Calculated properties

LDA run on trigonal intermetallic Ru2Pt in P-3m1, P = 20 GPa finished: density of states within about 0.2 eV of the Fermi energy = 1.372 states/eV per atom, near-E_F spin polarization = -0.99 %, max. atomic spin moment m_s = 0.984 μ_B
r2SCAN run on Ag2CuIn2 in C2/m, +1.5% biaxial strain in the (010) plane finished: a-axis length = 11.06 Å, lattice parameter b = 2.989 Å, cell length c = 7.353 Å, mass per unit volume = 8.881 g/cm3, average nearest-neighbour interatomic distance = 2.706 Å, shortest Cu nearest-neighbour distance = 2.688 Å
MACE-MPA-0 (machine-learned potential) run on oP10-iron tetraboride, +3% strain applied along the [010] axis finished: mean atomic volume = 7 A^3/atom; vs experiment: unstrained FeB4 (Pnnm): volume = 7.28 Å³/atom (diffraction)
PET-MAD-S 1.6 (machine-learned potential) run on monoclinic RaN2 (radium nitride) in C2/c, ε_biax = +1.5% in the (010) plane finished: mean atomic volume = 21 A^3/atom
SOGGA11 run on monoclinic CrCu4SeTe3 in Cm finished: density of states within about 0.2 eV of the Fermi energy = 0.462 states/eV per atom, near-E_F spin polarization = 89.93 %, max. atomic spin moment m_s = 2.439 μ_B
r2SCAN run on Mn3ZnGe2 in P6/mmm (remark: doubtful) finished: mean atomic volume = 16 A^3/atom
PET-MAD-S 1.6 (machine-learned potential) run on cubic KVN2 (potassium vanadium nitride) in Fd-3m finished: incompressibility = 110 GPa
HSE06+D3(BJ) run on alpha-oxygen in C2/m, (100) in-plane biaxial strain of -4.5%, no out-of-plane cell relaxation (remark: doubtful: the cells may differ in a second way, such as a distortion that only some of them made, so their differences needn't come from the stated change) finished: calculated band gap = 4.1 eV
PET-OMAD-S (machine-learned potential) run on tetragonal Al3AsN2 in I-4m2, ε_biax = +1.5% in the (001) plane finished: strain energy E_s = 2.600 meV atom⁻¹, mean biaxial stress (tension positive) = 1.944 GPa
HSE06 run on coesite (silica) in C2/c finished: mean atomic volume = 12 A^3/atom; vs experiment: volume = 12.71 Å³/atom (diffraction)
PBEsol run on trigonal intermetallic NbTa3Co7Cu in P3m1 finished: density of states within about 0.4 eV of the Fermi energy = 1.346 states/eV per atom, near-E_F spin polarization = -7.93 %, max. atomic spin moment m_s = 0.764 μ_B
PBEsol run on trigonal Ti6O (titanium oxide) in P-31c, ε_biax = -1% in the (0001) plane finished: mean atomic volume = 15 A^3/atom; vs experiment: unstrained Ti6O (P-31c): volume = 15.49 Å³/atom (diffraction)
HSE06 run on PtAlIn in P4/nmm, +2.25% uniaxial strain along [100], other dimensions held finished: calculated band gap = 0.0 eV
MACE-MPA-0 (machine-learned potential) run on trigonal CNNb2V2 in P3m1 finished: c44 = 68.69 GPa, Voigt-Reuss-Hill Poisson ratio ν_VRH = 0.343, polycrystalline P-wave velocity = 7.216 km/s, isotropic aggregate V_S = 3.530 km/s, Debye temperature Θ_D from the average sound velocity = 511.1 K
SevenNet-0 (machine-learned potential) run on Ti3PbO in Pm-3m finished: mean atomic volume = 15 A^3/atom
vdW-DF-C09 run on orthorhombic intermetallic Sr4AuZn3 in Pmm2, (001) in-plane biaxial strain of -3%, no out-of-plane cell relaxation finished: density of states within about 0.2 eV of the Fermi energy = 0.712 states/eV per atom, mean biaxial stress (tension positive) = -3.068 GPa
PET-OMat-S (machine-learned potential) run on MoNi3 in Pmmm (remark: without LO-TO splitting) finished: highest Γ-point phonon frequency = 262 cm^-1
PBEsol+SOC run on cubic intermetallic TaCo7 in Fm-3m finished: magnetic moment = 1.1 μB per atom
r2SCAN run on tetragonal Hf2O5Pr2S2 in I4/mmm (remark: doubtful: it includes the strain energy of another functional's geometry) finished: ΔE_f = -3.5 eV atom⁻¹
PET-OMat-S (machine-learned potential) run on orthorhombic Co6CdHg2Si3 (cobalt cadmium mercury silicide) in Cmmm finished: mean atomic volume = 13 A^3/atom
HSE06 run on orthorhombic GeNi3S4 in Pmm2 finished: mean atomic volume = 16 A^3/atom
PBEsol run on tetragonal intermetallic CaPtPd2 in P4/mmm finished: calculated band gap = 0.0 eV
PBEsol run on orthorhombic AsGa6Sb5 in C222 finished: mean atomic volume = 28 A^3/atom
HSE06 run on trigonal intermetallic Fe2Co in P-3m1, (0001) in-plane biaxial strain of +2.4%, no out-of-plane cell relaxation finished: magnetic moment = 2.6 μB per atom
PBEsol run on tetragonal intermetallic Cr8Co in I4/mmm, [100] axis strained by +2.4%, remaining dimensions unchanged finished: magnetic moment = 0.3 μB per atom
vdW-DF-cx run on orthorhombic NbZrB2 (niobium zirconium boride) in Amm2 finished: mean atomic volume = 12 A^3/atom
LDA run on monoclinic AlAs5B2Ga2 in Cm, Cm-ordered, unlike-pair fraction 50% (remark: doubtful: it includes the strain energy of another functional's geometry) finished: ΔE_f = -0.1 eV atom⁻¹
HSE06 run on CoB in I41/amd, +1% biaxial strain in the (001) plane finished: mean atomic volume = 8 A^3/atom; vs experiment: unstrained CoB (Pnma): volume = 7.86 Å³/atom (diffraction)
revPBE0 run on ZnGe2O5 in P-1 finished: calculated band gap = 4.8 eV
vdW-DF-cx run on tetragonal HgI (mercurous iodide) in I4/mmm, ε_biax = -1% in the (001) plane (remark: doubtful: it relaxed to a cell whose proportions differ from the given one's by over 8%) finished: calculated band gap = 0.5 eV; vs experiment: HgI (I4/mmm): band gap = 2.37 eV (at 300 K, by optical absorption, on a single crystal)
r2SCAN run on rhombohedral intermetallic CoAgAu5 in R3m finished: mean atomic volume = 17 A^3/atom
PET-OMat-S (machine-learned potential) run on Hf3PdCoAgAl3 in P-6 finished: incompressibility = 126 GPa